First-principles data

At the r2SCAN meta-GGA level, AuCu3-type LuGa₃ shows a volume of 18.1 Å³ per atom. Measurements on it find a volume of 18.11 Å³/atom (diffraction). According to r2SCAN meta-GGA, copper(I) gallium oxide in #160 (remark: doubtful: it includes the strain energy of another functional's geometry) has an energy of formation of -1.19 eV per atom. According to HSE03, HfGe2SiO8 in Cmm2 has a theoretical band gap of 3.90 eV. At the PET-OMAD-S+D3(BJ) (machine-learned potential) level, Al2 As2 In2 P1 Sb1 in #6 (ε_biax = -1% in the (100) plane) shows an energy relative to the unstrained cell of 1.275 meV/atom and a mean in-plane stress, positive in tension of -0.812 GPa. According to DFT (PBEsol), Al1 Cu4 Si1 in #187 has an energy of formation of -0.06 eV per atom. At the HSE06@PBE level, an atomically thin sheet of Mo1 S1 Se1 (+1.2% in-plane biaxial strain) shows a theoretical smallest direct gap of 2.110 eV. According to DFT (PBE), Cd1 Hg1 S4 Zn2 in #156 (ε_biax = +2.4% in the (0001) plane) has an energy relative to the unstrained cell of 8.056 meV/atom and a mean in-plane stress, positive in tension of 2.323 GPa. At the HSE06@PBE level, Nb1 O8 Rb3 in #121 shows a theoretical band gap of 5.19 eV.